First-principles data

Within self-consistent phonons (a learned potential corrected by r²SCAN+rVV10, on DFT's structure as the potential relaxed it when warm), Zn₄BeS₅ [I4̄m2] (temperature: 300) is found to have a lowest static mode wavenumber in the superlattice at 300 K from SCPH using an r2SCAN-corrected machine-learned force field of 23 1/cm, a lowest static phonon frequency among unit-cell-doubling modes at 300 K from SCPH using an r²SCAN-corrected interatomic potential of 42 1/cm, a static frequency of the lowest-lying zone-centre optic mode at 300 K by SCPH with an interatomic potential corrected to the r2SCAN level of 71 1/cm, a lowest optical phonon frequency at q = 0 in the static limit, if the mode is polar, at 300 K from SCPH with a machine-learned potential corrected to r2SCAN of 71 1/cm, an anharmonicity measure σ including zero-point motion at 300 K from SCPH with an r2SCAN-corrected potential of 0.24 and a volume at 300 K from SCPH with an r2SCAN-corrected machine-learned potential of 18.46 Å3/atom.

Within self-consistent phonons (a learned potential corrected by r²SCAN, on DFT's structure as the potential relaxed it when warm), CaLaAgF₆ [P3] (temperature: 300) is found to have a lowest static mode wavenumber in the superlattice at 300 K from SCPH using an r2SCAN-corrected machine-learned force field of 2 1/cm, a lowest static phonon frequency among unit-cell-doubling modes at 300 K from SCPH using an r²SCAN-corrected interatomic potential of 6 1/cm, a static frequency of the lowest-lying zone-centre optic mode at 300 K by SCPH with an interatomic potential corrected to the r2SCAN level of 2 1/cm, a lowest optical phonon frequency at q = 0 in the static limit, if the mode is polar, at 300 K from SCPH with a machine-learned potential corrected to r2SCAN of 2 1/cm, an anharmonicity measure σ including zero-point motion at 300 K from SCPH with an r2SCAN-corrected potential of 0.32 and a volume at 300 K from SCPH with an r2SCAN-corrected machine-learned potential of 14.01 Å3/atom.

Within self-consistent phonons (a learned potential corrected by r²SCAN, on DFT's structure as the potential relaxed it when warm), Ti₄Rh₇Si₆ [Im3̄m] (temperature: 300) is found to have a lowest static mode wavenumber in the superlattice at 300 K from SCPH using an r2SCAN-corrected machine-learned force field of 49 1/cm, a lowest static phonon frequency among unit-cell-doubling modes at 300 K from SCPH using an r²SCAN-corrected interatomic potential of 49 1/cm, a static frequency of the lowest-lying zone-centre optic mode at 300 K by SCPH with an interatomic potential corrected to the r2SCAN level of 58 1/cm, an anharmonicity measure σ including zero-point motion at 300 K from SCPH with an r2SCAN-corrected potential of 0.19, a volume at 300 K from SCPH with an r2SCAN-corrected machine-learned potential of 14.26 Å3/atom and a vibrational free energy F_vib at T = 300 K (SCPH, r²SCAN-corrected ML potential) of 4.6 meV/atom.

Ti₃GaN [Cmcm] (temperature: 300) was studied in self-consistent phonons (a learned potential corrected by r²SCAN, on DFT's structure as the potential relaxed it when warm), where its lowest static mode wavenumber in the superlattice at 300 K from SCPH using an r2SCAN-corrected machine-learned force field equals 75 1/cm, its lowest static phonon frequency among unit-cell-doubling modes at 300 K from SCPH using an r²SCAN-corrected interatomic potential equals 85 1/cm, its static frequency of the lowest-lying zone-centre optic mode at 300 K by SCPH with an interatomic potential corrected to the r2SCAN level equals 138 1/cm, its anharmonicity measure σ including zero-point motion at 300 K from SCPH with an r2SCAN-corrected potential equals 0.16, its volume at 300 K from SCPH with an r2SCAN-corrected machine-learned potential equals 13.66 Å3/atom and its vibrational free energy F_vib at T = 300 K (SCPH, r²SCAN-corrected ML potential) equals 25.0 meV/atom.

In experiments on Ta3Au (Pm-3n), the volume is 17.78 Å³/atom (diffraction). Within self-consistent phonons (a learned potential corrected by r²SCAN, on DFT's structure as the potential relaxed it when warm), A15 Ta₃Au [Pm3̄n] (temperature: 300) is found to have a lowest static mode wavenumber in the superlattice at 300 K from SCPH using an r2SCAN-corrected machine-learned force field of 30 1/cm, a lowest static phonon frequency among unit-cell-doubling modes at 300 K from SCPH using an r²SCAN-corrected interatomic potential of 30 1/cm, a static frequency of the lowest-lying zone-centre optic mode at 300 K by SCPH with an interatomic potential corrected to the r2SCAN level of 76 1/cm, an anharmonicity measure σ including zero-point motion at 300 K from SCPH with an r2SCAN-corrected potential of 0.18, a volume at 300 K from SCPH with an r2SCAN-corrected machine-learned potential of 17.79 Å3/atom and a vibrational free energy F_vib at T = 300 K (SCPH, r²SCAN-corrected ML potential) of -53.2 meV/atom.